When a neutral H interstitial in ZrTi2N3 in P-3m1 (24-atom cell) is calculated with rSCAN, the density of states within about 0.4 eV of the Fermi level is 0.364 states/eV per atom.
We ran PBEsol on ordered Al$_{0.5}$Ga$_{1.5}$O$_3$ in Cm and found that its energy of mixing from Ga2O3 and Al2O3 in the C2/m structure is -3.952 meV/atom.
We ran PBEsol on the (010) surface of Fe2Co2PtNi in Amm2 (5.5 Å film) and found that its work function is 4.88 eV.
When MoReS4 in Pmmn is calculated with rev-vdW-DF2, the density of states within about 0.4 eV of the Fermi level is 0.419 states/eV per atom.
When ordered Al$_{0.3}$In$_{0.5}$Ga$_{0.2}$As in Pm is calculated with PET-MAD-S 1.6+D3(BJ) (machine-learned potential), the bulk modulus is 63 GPa.
When a sheet of CoC2N2S2 in C2/m (1 layer) is calculated with rVV10, the net moment is 0.14 μB per atom.
When an atomically thin sheet of Pt$_2$HfS$_6$ in C2/m (N = 2 layers) is calculated with PBE+D3(BJ), the mean electron mass is 0.76 electron masses.
When CuMn in R$\bar{3}$m is calculated with PBE (remark: not the ground state), the lattice constant a is 2.570 Å, the lattice constant c is 12.90 Å, the density is 7.999 g/cm³, the mean distance to the nearest neighbour is 2.570 Å and the shortest distance between two atoms is 2.570 Å.
We ran MACE-MPA-0 (machine-learned potential) on a neutral Co vacancy (VCo) in B2 FeCo (32-atom supercell, Fe-rich conditions) and found that its defect formation energy is 1.74 eV.
We ran PBE on a neutral In interstitial in InGaO3 in R-3 (40-atom cell) and found that its largest shift of a host atom is 0.528 Å.
When the (100) surface of GeZrO4 in Cmmm (13.1 Å film) is calculated with PBEsol, the electron affinity is 6.58 eV.
We ran PBE on the B$_3$N$_2$P(11$\bar{2}$0) surface in P3m1 (t$_{film}$ = 6.9 Å) and found that its calculated band gap is 0.25 eV.
When D022 TaAl3 in I4/mmm is calculated with PBEsol, the density of states within about 0.4 eV of the Fermi level is 0.190 states/eV per atom.
When the (110) surface of Sc4InN5 in I4/mmm (9.1 Å film) is calculated with r2SCAN, the calculated band gap is 1.25 eV.
We ran RPBE on the (11-20) surface of AuAgAl in R3m (4.4 Å film) and found that its work function is 4.47 eV.
We ran PBE on germanium in P4$_3$2$_1$2 and found that its volume is 21.6 Å³ per atom. When it is measured, the volume is 20.45 Å³/atom (diffraction).
We ran revPBE on the PtNi(11$\bar{2}$0) surface in R$\bar{3}$m (t$_{film}$ = 4.0 Å) and found that its work function is 4.32 eV.
We ran PBEsol on the NbTaO$_5$(010) surface in P2$_1$/m (t$_{film}$ = 3.8 Å) and found that its calculated band gap is 2.78 eV.
We ran HSE06 on an atomically thin sheet of BiSbSeTe$_2$ in P2/m (1 layer thick) and found that its calculated band gap is 1.11 eV.
We ran PBEsol on SrCu2Sb2 in P4/nmm and found that its volume is 21.7 Å³ per atom.
We ran PBE on a neutral Sn vacancy (VSn) (site 3 of 3) in ordered Sn$_{0.75}$Ge$_{0.25}$O$_2$ in Pmmm (24-atom supercell, elemental reference states) (remark: doubtful: it includes the strain energy of another functional's geometry) and found that its defect formation energy is 11.74 eV.
When AlGa$_2$P$_3$ in P3m1 is calculated with optB88-vdW, the calculated widest gap near the Fermi level is 1.632 eV and the calculated gap between filled and empty levels is 1.632 eV.
We ran PBEsol on the L10 GaTi(110) surface in P4/mmm (t$_{film}$ = 9.8 Å) and found that its mean distance to the nearest neighbour is 2.741 Å, its distance between the film's outermost nuclei is 7.923 Å and its shortest distance between two atoms is 2.716 Å.
When a neutral Ti vacancy (VTi) (site 2 of 2) in Ti$_2$NiCoO$_6$ in R3 (40-atom supercell, elemental reference states) is calculated with r2SCAN+rVV10 (remark: not the ground state; doubtful: it includes the strain energy of another functional's geometry), the defect formation energy is 9.40 eV.
When Si$_4$Ge$_3$C in P$\bar{4}$3m is calculated with GFN1-xTB (tight binding), the density of states within about 0.4 eV of the Fermi level is 0.168 states/eV per atom, the shear modulus (Hill average) is 46.31 GPa, the Young's modulus (Hill average) is 120.3 GPa, the energy of mixing from SiGe and SiC in the F-43m structure is 138.2 meV/atom, the Poisson's ratio (Hill average) is 0.299 and the Vickers hardness (empirical estimate) is 6.993 GPa.
We ran PBE0@PBE on the (11-20) surface of MgZnO2 in R-3m (4.6 Å film) and found that its ionization potential is 6.12 eV.
When In$_2$AlY$_3$N$_6$ in P3m1 is calculated with PBEsol, the volume is 15.7 Å³ per atom.
We ran PBEsol on Sn on the In site (SnIn) (site 1 of 2) in AlGa$_3$In$_2$N$_6$ in P1 (on 1 of 4 sublattice sites) and found that its calculated widest gap near the Fermi level is 0.875 eV and its calculated gap between filled and empty levels is 0.000 eV.
When NiCu2Al4 in R3m is calculated with PBE, the density of states within about 0.4 eV of the Fermi level is 0.442 states/eV per atom.
We ran AM05+U on SnMnSr$_2$O$_6$ in P$\bar{3}$m1 and found that its mean electron mass is 1.48 electron masses.
When a neutral H interstitial (H$_{i}$) in barium titanium oxide in Amm2 (30-atom supercell, elemental reference states) is calculated with RPBE (remark: doubtful: it includes the strain energy of another functional's geometry), the defect formation energy is 1.35 eV.
When the titania(11$\bar{2}$0) surface in P6$_2$22 (t$_{film}$ = 9.5 Å) is calculated with PBEsol, the calculated band gap is 3.03 eV. Measurements on bulk TiO2 (phase not stated) find a band gap of 3.2 eV (pure).